| crystal | symmetry | system | method | remark | result | measured |
|---|---|---|---|---|---|---|
| InGa$_{2}$P$_{3}$ | No. 156 | -1% strain applied along the [0001] axis | PBEsol | - | volume 22 Å^3/atom | - |
| rock-salt InN | Fm-3m | - | r2SCAN+rVV10 | - | volume 13 Å^3/atom | InN (P63mc): volume 15.39 Å³/atom (diffraction) |
| ferroelectric lithium metatantalate | - | - | r2SCAN | - | incompressibility 134 GPa | bulk modulus 124.6 GPa (single crystal, 298 K, constant E, Reuss value from measured single-crystal elastic constants) |
| TiSi$_{7}$C$_{8}$ | No. 156 | -4.5% equibiaxial strain in (0001) | LDA | - | elastic strain energy 83.77 meV atom⁻¹; average in-plane normal stress (+ tensile, − compressive) -30.51 GPa | - |
| AuAg9InSb | Pm | - | PBEsol | - | average Sb-site bond length (12 nearest neighbors) 2.950 Å | - |
| HfGe$_{2}$WO$_{8}$ | No. 35 | - | MACE-MPA-0 (machine-learned potential) | - | lowest Γ-point phonon frequency excluding acoustic modes (imaginary reported as negative) 95.70 1/cm | - |
| PbMgSeTe | No. 156 | in the PbCdSeTe lattice | PBEsol | - | CBM effective mass 0.40 m0 | - |
| cinnabar-type mercuric selenide | - | - | PBE+D3(BJ) | - | volume 26 Å^3/atom | HgSe (F-43m): volume 27.98 Å³/atom (diffraction) |
| ordered Hf$_{0.25}$Ti$_{0.75}$N | No. 123 | - | PBE | - | volume 10 Å^3/atom | - |
| ordered Ge$_{0.8}$Si$_{0.2}$ | No. 166 | - | PET-OMat-S (machine-learned potential) | - | C$_{44}$ 41.53 GPa; Poisson's ratio (Hill) 0.197; Vickers hardness H$_{V}$ from an empirical formula 7.029 GPa; isotropic aggregate V$_{P}$ 5.186 km s⁻¹; speed of sound (shear waves, polycrystal) 3.187 km s⁻¹; θ$_{D}$ from elastic constants 367.7 K | - |
| t-hafnium dioxide | - | -1.2% equibiaxial strain in (001) | LDA | - | volume 10 Å^3/atom | unstrained HfO2 (P21/c): volume 11.53 Å³/atom (diffraction) |
| RuNi$_{3}$Ge$_{2}$Si$_{2}$ | No. 6 | -2% equibiaxial strain in (001) | PBE | - | average DOS within approximately ±0.2 eV of the Fermi level 0.269 states/eV per atom; elastic strain energy 9.100 meV atom⁻¹; average in-plane normal stress (+ tensile, − compressive) -5.557 GPa | - |
| Ag$_{2}$CoAl | No. 123 | at a pressure of 2 GPa | WC | doubtful | average DOS within approximately ±0.2 eV of the Fermi level 0.565 states/eV per atom | - |
| zinc-blende ZnS | F-43m | +3% biaxial strain in the (001) plane | BLYP | - | lowest Γ-point phonon frequency excluding acoustic modes (imaginary reported as negative) 226.9 1/cm | - |
| Al1 Bi1 Fe2 O6 | R3, No. 146 | uniaxial strain ε = -3% along [0001] | PET-OMat-S (machine-learned potential) | - | volume 11 Å^3/atom | - |
| AlGa2P3O12 | C2 | +2% uniaxial strain along [010] | HSE06@PBE | - | calculated energy gap 6.5 eV | - |
| CsVMo$_{2}$O$_{8}$ | No. 164 | +4.5% shear deformation between [11$\bar{2}$0] and [0001] | PBEsol | - | net magnetic moment μ 0.2 μB/atom | - |
| MgZn5O6 | P3m1 | - | LDA | - | ΔH$_{f}$ -1.9 eV per atom | - |
| B2 VMn | - | +1.8% shear deformation between [001] and [110] | WC | - | mean Fermi speed 4.975 10⁵ m/s; elastic strain energy 1.209 meV atom⁻¹; shear stress σ$_{s}$ 1.770 GPa | - |
| Cu$_{12}$AlZnBi$_{2}$ | No. 187 | -0.8% strain applied along the [11$\bar{2}$0] axis | PBEsol | - | c-axis lattice parameter 8.405 Å; calculated density 9.668 g/cm³; mean nearest-neighbour distance 2.554 Å; minimum first-shell distance around Al 2.621 Å; largest Al–ligand distance in the first coordination shell 2.757 Å; average strain perpendicular to the loading direction 0.311 % | - |
| InGa$_{2}$As$_{3}$ | No. 20 | - | r2SCAN | - | calculated energy gap 0.6 eV | - |
| manganese(IV) oxide (MnO$_{2}$) | No. 58 | - | PBEsol | - | average DOS within approximately ±0.2 eV of the Fermi level 0.235 states/eV per atom; largest on-site spin moment 2.424 Bohr magnetons | MnO2 (P42/mnm): ordered moment 2.34 μB (for Mn) |
| HfMoN2 | P-6m2 | +1.5% biaxial strain in the (0001) plane | r2SCAN | - | average DOS within approximately ±0.2 eV of the Fermi level 0.582 states/eV per atom; mean Fermi speed 3.041 10⁵ m/s | - |
| ordered Sn$_{0.5}$Ge$_{0.5}$Se | - | sheet, strained +2.4% along both in-plane axes | PBEsol | doubtful | ionization potential 5.0 eV | - |